Calculated properties

Crystal  Space group  System  Theory  Remark  Result  experiment
Sr2Cu2ZnO2S2  I4/mmm  -  r2SCAN  -  formation energy per atom -1.65 eV per atom  -
TbTaO4  C2/c  -  HSE06  4f levels left out  calculated E$_{g}$ (direct) 5.87 eV; bandgap calculated with spin–orbit coupling (SOC) 5.67 eV  band gap = 4.0 eV (optical transmittance)
Sr$_{3}$GeO  Pnma  -  r2SCAN  -  ion-clamped dielectric constant 11.23; lowest Γ-point optical vibrational wavenumber 36 1/cm; highest phonon frequency at Γ with the non-analytical term correction 363 1/cm  -
Ba$_{15}$SrTe$_{8}$O$_{40}$  P1  -  r2SCANh  -  calculated bandgap energy 4.29 eV  -
Sc$_{2}$PdIn(110)  P4/mmm  -  r2SCAN  -  work function φ 3.76 eV  -
Nb$_{5}$GaSb$_{2}$(101)  I4/mcm  -  r2SCAN  -  γ$_{surf}$ 1.70 J/m2  -
kesterite ZnAg₂GeS₄  I-4, tetragonal  -  HSE06  -  magnetization M 0.00 μ_B/atom  -
BaZnBi$_{2}$(114)  I4/mmm  -  r2SCAN  -  γ$_{surf}$ 0.48 J/m2  -
CsSn$_{4}$S$_{8}$  R$\bar{3}$m  -  r2SCAN  -  bulk elastic modulus 22 GPa  -
CdCo$_{15}$(CO$_{3}$)$_{16}$  R$\bar{3}$  -  r2SCAN+U  -  atomic volume 9.5 Å³/atom  -
NbIn$_{31}$Sn$_{16}$S$_{16}$  P1  spin polarisation off  r2SCAN+rVV10  -  atomic volume 30.2 Å³/atom  -
BaPbBi$_{4}$Nb$_{4}$O$_{18}$  Amm2  -  HSE06  -  calculated bandgap energy 3.57 eV  -
Sc$_{4}$Fe$_{4}$Ge$_{7}$  I4/mmm  -  r2SCAN  -  modulus of rigidity 74 GPa; Young's modulus E 182 GPa  -
Ta3W  Immm  -  RPBE  -  adsorption energy of CO calculated with the RPBE functional -2.122 eV  -
B8 aluminum monophosphide  -  -  r2SCAN  -  bulk elastic modulus 114 GPa  AlP (F-43m): bulk modulus = 95 GPa
Ba$_{2}$AlGe$_{2}$(111)  C2/m  -  r2SCAN  -  γ$_{surf}$ 0.17 J/m2  -